Simulation summary

formula & symmetry & system & functional & remark & volume per atom [Å3/atom] & lab value \\
\hline
monoclinic TiWSiGe$_{3}$ & C2, No. 5 & - & PET-OMAD-S (machine-learned potential) & - & 14.7 & - \\
LiBa2RuO6 & Fm-3m & - & DFT (r2SCAN) & - & 13.1 & - \\
orthorhombic lead iodide & Cmc2$_{1}$, No. 36 & - & BEEF-vdW & - & 48.1 & PbI2 (R-3m): volume = 41.84 Å³/atom (diffraction) \\
SrCaGa & P4/nmm & - & DFT (r2SCAN) & - & 33.8 & - \\
D022 VPd3 & I4/mmm & - & GAM & doubtful & 15.5 & volume = 14.34 Å³/atom (diffraction) \\
tetragonal Ni$_{2}$HfSi$_{2}$ & I4/mmm, No. 139 & - & hybrid DFT (HSE06) & - & 13.4 & - \\
orthorhombic Mg$_{2}$LiNaB$_{2}$N$_{4}$ & C222, No. 21 & - & SevenNet-0 (machine-learned potential) & - & 14.0 & - \\
rhombohedral Al$_{3}$In$_{2}$N$_{2}$Sb$_{3}$ & R3m, No. 160 & - & hybrid DFT (HSE06) & - & 23.0 & - \\
ilmenite-type ZnSiO3 & R-3 & -2.25% uniaxial strain along [1-100] & rigid-ion Morse (force field) & - & 9.0 & unstrained ZnSiO3 (C2/c): volume = 11.05 Å³/atom (diffraction) \\
cubic RhAgCaH$_{6}$ & F-43m, No. 216 & - & vdW-DF2 & - & 10.5 & - \\
tetragonal NaBSiS$_{4}$ & I-4, No. 82 & - & PET-OMAD-S (machine-learned potential) & - & 20.0 & - \\
Mg3ZnSeTe3 & Cm & +0.75% biaxial strain in the (100) plane & DFT (PBEsol) & - & 30.4 & - \\
tetragonal AlZnBa$_{2}$ & P4/mmm, No. 123 & - & DFT (r2SCAN) & - & 35.3 & - \\
tetragonal rubidium tetrabromopalladate & I4/mmm, No. 139 & - & rev-vdW-DF2 & - & 36.4 & - \\
Sc3Hf2AlRh6 & Immm & -1.2% biaxial strain in the (010) plane & hybrid DFT (HSE06) & - & 16.2 & - \\
tetragonal In$_{2}$ZnSc & P4/mmm, No. 123 & - & hybrid DFT (HSE06) & - & 20.5 & - \\
tetragonal Mg$_{4}$SSe$_{2}$Te & P-4m2, No. 115 & - & PET-OMat-S (machine-learned potential) & - & 27.6 & - \\
monoclinic Ga$_{3}$AlIn$_{2}$P$_{4}$Sb$_{2}$ & Cm, No. 8 & - & DFT (PBEsol) & - & 24.6 & - \\
cubic Pb$_{3}$SnIr$_{2}$ & Pn-3m, No. 224 & - & DFT (r2SCAN) & - & 23.7 & - \\
cinnabar (mercury sulfide) & - & -4.5% biaxial strain in the (10-10) plane & r2SCAN+D3(BJ) & - & 23.0 & unstrained HgS (P3221): volume = 23.55 Å³/atom (diffraction) \\
rhombohedral ordered Mg$_{0.8}$Zn$_{0.2}$O & R-3m, No. 166 & at 3 GPa & PET-MAD-S 1.6 (machine-learned potential) & - & 9.2 & - \\
cubic Sr$_{4}$H$_{5}$F$_{3}$ & P-43m, No. 215 & - & DFT (PBEsol) & - & 16.1 & - \\
NiRhF6 & R-3 & - & PET-OMat-S (machine-learned potential) & - & 12.6 & - \\
orthorhombic tantalum pentoxide & Cmmm, No. 65 & +2.4% biaxial strain in the (010) plane & DFT (r2SCAN) & - & 14.3 & unstrained Ta2O5 (Pmmm): volume = 12.73 Å³/atom (diffraction) \\